{"compound": "ZnLi3", "space_group": "I4/mmm", "system": "on the lattice of ZnAl3", "method": "HSE12", "theoretical band gap [eV]": 0.00}
{"compound": "ordered NaBeAs0.5P0.5", "space_group": "Imma, no. 74", "method": "DFT-r2SCAN", "volume [Å³ per atom]": 16.5}
{"compound": "Cu4In3LaO8", "space_group": "R-3m, no. 166", "method": "vdW-DF", "mean electron effective mass [electron masses]": 0.61}
{"compound": "AlZn3", "space_group": "I4/mmm, no. 139", "method": "DFT-HSE06", "lowest optical phonon at the zone centre (negative if imaginary) [cm⁻¹]": 109.5}
{"compound": "Ti2WZrSi4", "space_group": "Pm, no. 6", "method": "DFT-PBEsol", "density of states within about 0.2 eV of the Fermi level [states/eV per atom]": 0.571, "shear modulus (Hill average) [GPa]": 97.01, "Young's modulus (Hill average) [GPa]": 245.5, "Poisson's ratio (Hill average)": 0.265, "longitudinal speed of sound in a polycrystal [km/s]": 6.739, "transverse speed of sound in a polycrystal [km/s]": 3.810}
{"compound": "YScO3", "space_group": "R-3, no. 148", "method": "DFT-r2SCAN", "volume [Å³ per atom]": 13.0}
{"compound": "Au5Pt", "space_group": "Cmmm, no. 65", "system": "-3.6% biaxial strain in the (100) plane", "method": "DFT-HSE06", "density of states within about 0.2 eV of the Fermi level [states/eV per atom]": 0.216, "energy relative to the unstrained cell [meV/atom]": 16.54, "mean in-plane stress, positive in tension [GPa]": -5.572}
{"compound": "Mo2PbBaO8", "space_group": "I-4, no. 82", "method": "DFT-PBEsol", "theoretical band gap [eV]": 3.16}
{"compound": "zinc orthovanadate", "space_group": "P-1, no. 2", "system": "at 15 GPa", "method": "DFT-HSE06", "theoretical band gap [eV]": 3.92, "experiment": "Zn3V2O8 (Cmce) at ambient pressure: band gap 2.96 eV (powder, UV-vis absorption edge with integrating sphere)"}
{"compound": "Ti2CN", "space_group": "Pmma", "method": "DFT-PBEsol", "density of states within about 0.2 eV of the Fermi level [states/eV per atom]": 0.417}
{"compound": "ordered NbSe0.5S1.5", "space_group": "P-3m1, no. 164", "method": "rev-vdW-DF2", "theoretical band gap [eV]": 0.00}
{"compound": "Pb3SnCa2Te6", "space_group": "C2, no. 5", "method": "DFT-PBEsol", "remark": "doubtful: it relaxed to a cell whose proportions differ from the given one's by over 8%", "volume [Å³ per atom]": 32.5}